First-principles data

B1 Ga2 Pd3 (space group Pmm2) by PET-OMat-S (machine-learned potential) -> volume 14 Å³ per atom
MgZnO2 (space group Pmmn), +3% biaxial strain in the (100) plane by PET-MAD-S 1.6 (machine-learned potential) -> volume 10 Å³ per atom
Ba1 O2 (space group C2/m) by DFT (LDA) -> volume 16 Å³ per atom; vs observed: Ba1 O2 (I4/mmm): volume = 16.52 Å³/atom (diffraction)
ScLaYAg (space group P4mm) by PET-OMat-S (machine-learned potential) -> volume 27 Å³ per atom
periclase (MgO), -1% [001] uniaxial strain by optPBE-vdW -> volume 10 Å³ per atom; vs observed: unstrained MgO (Fm-3m): volume = 9.35 Å³/atom (300 K, diffraction)
C2 N1 V1 W2 (space group Amm2) by PET-OMAD-S (machine-learned potential) -> volume 10 Å³ per atom
Ga1 Pt1 Zr1 (space group P6₃/mmc), +0.75% [112̄0] uniaxial strain by r²SCAN+SOC -> volume 17 Å³ per atom
Cs1 La1 O2 (space group R3̄m) by DFT-PBEsol -> volume 21 Å³ per atom
Au2 In1 Pd1 (space group P4/mmm) by DFT-PBEsol -> volume 17 Å³ per atom
Hg2 Mg3 Se6 Zn1 (space group P3m1) by DFT (r2SCAN) -> volume 27 Å³ per atom
Ag1 Cd2 Sc1 (space group Fm3̄m), (111)-plane biaxial strain: +0.8% by DFT (r2SCAN) -> volume 20 Å³ per atom
F1 Mg1 O4 P1 Sr1 (space group C2/c) by DFT (r2SCAN) -> volume 12 Å³ per atom
Hf2 Nb1 S12 V5 (space group P1), (001)-plane biaxial strain: +3.6% by hybrid DFT (HSE06) -> volume 21 Å³ per atom
Mo3 W1 Zr2 (space group R3̄m) by EAM (force field) -> volume 18 Å³ per atom
Ir3 Ru1 Sr8 (space group Pm3̄m) by HISS -> volume 32 Å³ per atom
Ba1 Ca1 Ga1 Pd1 (space group R3m) by PET-OMAD-S (machine-learned potential) -> volume 32 Å³ per atom
Cd1 Na2 Sn1 Te4 (space group I4̄) by PET-MAD-S 1.6+D3(BJ) (machine-learned potential) (remark: doubtful: it relaxed to a cell whose proportions differ from the given one's by over 8%) -> volume 37 Å³ per atom
MgTe (space group R3m), +0.5% biaxial strain in the (0001) plane by PBEsol+D3(BJ) -> volume 32 Å³ per atom; vs observed: unstrained MgTe (P63mc): volume = 33.00 Å³/atom (diffraction)
N1 S1 Y2 (space group R3m) by AM05 -> volume 17 Å³ per atom
Br1 Cl5 Ge1 Rb1 Tl1 (space group Imm2) by DFT-PBEsol -> volume 27 Å³ per atom
Mg1 O2 (space group Pnnm) by CAM-B3LYP -> volume 9 Å³ per atom
Ag2 Cd1 Se4 (space group I4₁/a), under 8 GPa pressure by MACE-MPA-0 (machine-learned potential) -> volume 21 Å³ per atom
Ge1 Ni2 Si5 Sr2 (space group Amm2), under 4 GPa pressure by BEEF-vdW -> volume 17 Å³ per atom
Na2Li2ZrO4 (space group C2/m) by PET-OMat-S (machine-learned potential) -> volume 12 Å³ per atom